According to HSE06, Fe₄Se₅ [Cmcm, No. 63] (remark: not the ground state) has a density of states within about 0.4 eV of the Fermi level of 0.247 states/eV per atom and a spin polarisation near the Fermi level of 66.43 %. At the HSE06 level, HfZrSbAs [P6₃mc, No. 186] shows a density of states within about 0.4 eV of the Fermi level of 0.230 states/eV per atom. According to BEEF-vdW, Sc₄ZrS [C2/c, No. 15] (P = 1 GPa) has a density of states within about 0.4 eV of the Fermi level of 1.067 states/eV per atom. At the PBEsol level, Ni2Co3RuSi4 [C2/m] shows a density of states within about 0.4 eV of the Fermi level of 0.623 states/eV per atom and an energy relative to the P2/m order of -12.07 meV/atom. According to PBEsol, URh₂Si₂ [Fmmm, No. 69] has a density of states within about 0.4 eV of the Fermi level of 1.494 states/eV per atom and a largest spin moment on one atom of 1.692 μB. Experimentally, URh2Si2 (I4/mmm) has an ordered moment of 1.96 μB (for U, at 4.2 K, by neutron diffraction, on a polycrystal). According to PBEsol, Zr8C4O [P-4m2] (+0.5% biaxial strain in the (001) plane) has a density of states within about 0.4 eV of the Fermi level of 0.549 states/eV per atom, an energy relative to the unstrained cell of 0.865 meV/atom and a mean in-plane stress, positive in tension of 1.991 GPa. At the N12 level, ZrMo₃Se₂Te₆ [P3m1, No. 156] shows a density of states within about 0.4 eV of the Fermi level of 0.312 states/eV per atom. According to AM05, Au₈Ag₃ [C2/m, No. 12] has a density of states within about 0.4 eV of the Fermi level of 0.263 states/eV per atom. At the BEEF-vdW level, FeCoPd4Ni10 [C2/m] (-0.5% uniaxial strain along [010]) shows a density of states within about 0.4 eV of the Fermi level of 1.221 states/eV per atom, a spin polarisation near the Fermi level of -57.57 % and a largest spin moment on one atom of 2.742 μB. At the PBEsol level, Zr₈Ru₃Pd [P4/mmm, No. 123] shows a density of states within about 0.4 eV of the Fermi level of 0.863 states/eV per atom, a shear modulus (Hill average) of 62.84 GPa, a Young's modulus (Hill average) of 164.8 GPa, an elastic constant C11 of 256.2 GPa, an elastic constant C12 of 99.78 GPa and an elastic constant C13 of 104.8 GPa. According to HSE06+D3(BJ), Sr₃In₂O₄Te₂ [R3̄m, No. 166] (P = 3 GPa) (remark: doubtful: it relaxed to a cell whose proportions differ from the given one's by over 8%) has a density of states within about 0.4 eV of the Fermi level of 0.162 states/eV per atom. At the HSE06 level, Co₃Au₃Ag₂ [Pm, No. 6] (using the Co₃Au₃In₂ cell parameters) shows a density of states within about 0.4 eV of the Fermi level of 0.288 states/eV per atom and a largest spin moment on one atom of 2.067 μB. At the HSE06 level, Hf₂MnCdC [P4/mmm, No. 123] (remark: doubtful: a missing or small moment may come from starting with too little spin, or none) shows a density of states within about 0.4 eV of the Fermi level of 0.339 states/eV per atom. At the HSE06 level, Tl₂YBiS₄ [P1̄, No. 2] shows a density of states within about 0.4 eV of the Fermi level of 0.212 states/eV per atom. According to r²SCAN+SOC, Sr₂Ni₂SnSi₃ [Cm, No. 8] has a density of states within about 0.4 eV of the Fermi level of 0.418 states/eV per atom. At the r2SCAN level, Co₃Pt₄Cu₅ [P3m1, No. 156] shows a density of states within about 0.4 eV of the Fermi level of 0.648 states/eV per atom, a spin polarisation near the Fermi level of -30.33 % and a largest spin moment on one atom of 2.099 μB. According to PBEsol, Ni₆CoSi₇ [P4/mmm, No. 123] (-0.5% equibiaxial strain in (100)) has a density of states within about 0.4 eV of the Fermi level of 0.377 states/eV per atom, an energy relative to the unstrained cell of 0.296 meV/atom and a mean in-plane stress, positive in tension of -0.702 GPa. At the LAK level, Pb₄GeSi₇ [P3m1, No. 156] (P = 8 GPa) shows a density of states within about 0.4 eV of the Fermi level of 0.229 states/eV per atom. At the HSE06 level, Y4SiPTe2 [Imma] shows a density of states within about 0.4 eV of the Fermi level of 0.229 states/eV per atom. According to SOGGA, Ag₃BiSe₄ [Fmm2, No. 42] has a density of states within about 0.4 eV of the Fermi level of 0.584 states/eV per atom. At the PBEsol level, La₈Zn₆AlTl [Fmm2, No. 42] shows a density of states within about 0.4 eV of the Fermi level of 1.153 states/eV per atom. At the OFR2 level, Mo₃MnSe₈ [R3̄m, No. 166] (using the Cr₃MnSe₈ cell parameters) shows a density of states within about 0.4 eV of the Fermi level of 0.641 states/eV per atom, a spin polarisation near the Fermi level of 5.21 % and a largest spin moment on one atom of 3.196 μB. According to r2SCAN, TaTiIr10 [Pmmm] (+1% biaxial strain in the (001) plane) has a density of states within about 0.4 eV of the Fermi level of 0.724 states/eV per atom, an energy relative to the unstrained cell of 5.024 meV/atom and a mean in-plane stress, positive in tension of 5.490 GPa. At the r2SCAN level, Zr₂ScFe₂Cu [I4mm, No. 107] shows a density of states within about 0.4 eV of the Fermi level of 0.600 states/eV per atom.